Formula & Space group & System & Functional & Remark & Result & experimental value \\
\hline
InHfTe$_{2}$ & R$\bar{3}$m & - & LDA & doubtful: it includes the strain energy of another functional's geometry & formation energy per atom -0.44 eV/atom & - \\
Mg3ZnO4 & C2/m & +1.6% biaxial strain in the (010) plane, other dimensions held & mBJ & - & computed band-gap energy 5.00 eV & - \\
CaOsPtSi2 & I-4m2 & - & r2SCAN & - & N(E) within ~0.2 eV of E$_{F}$ 0.281 states/eV per atom & - \\
CaLi$_{2}$Na$_{2}$P$_{2}$ & R$\bar{3}$m & keeping the Na$_{2}$Li$_{2}$SrP$_{2}$ lattice & PBEsol & - & computed band-gap energy 0.99 eV & - \\
Al$_{4}$Co$_{5}$Si & P4/mmm & - & r2SCAN & doubtful & formation energy per atom -0.54 eV/atom & - \\
aluminium & - & under uniaxial strain of -3.6% in the [111] direction, other dimensions fixed & r2SCAN & - & average nearest-neighbor distance 2.757 Å; minimum first-shell distance around Al 2.757 Å; longest Al–neighbour distance in the first coordination sphere 2.824 Å & - \\
YNaAs$_{2}$O$_{7}$ & C2 & - & r2SCAN & - & longest As–neighbour distance in the first coordination sphere 1.757 Å & - \\
LaRu2P2 & I4/mmm & - & BEEF-vdW & - & N(E) within ~0.2 eV of E$_{F}$ 0.564 states/eV per atom & - \\
Ti$_{3}$ZrN$_{4}$O$_{2}$ & Cm & - & HSE06 & - & theoretical density 4.674 g/cm³; average nearest-neighbor distance 1.957 Å; cell length a 9.583 Å; cell length b 4.063 Å; c-axis lattice parameter 6.436 Å; lattice parameter β (conventional cell) 113.7 deg & - \\
infinite-layer CuSrO$_{2}$ & P4/mmm & strained +4.5% in shear between [110] and [001] & r2SCAN & without LO-TO splitting & highest phonon wavenumber at q = 0 (without LO–TO splitting) 515 cm^-1 & unstrained CuSrO2 (Cmcm): highest zone-centre phonon 580 cm⁻¹ (single crystal, polarized far-infrared reflectivity fit) \\
rock salt radium selenide & Fm$\bar{3}$m & - & DD-r2SCANH & - & computed band-gap energy 3.78 eV & - \\
RuTi$_{3}$CN$_{3}$ & R3m & keeping the Ti$_{3}$NbCN$_{3}$ lattice & LDA & - & N(E) within ~0.2 eV of E$_{F}$ 0.508 states/eV per atom & - \\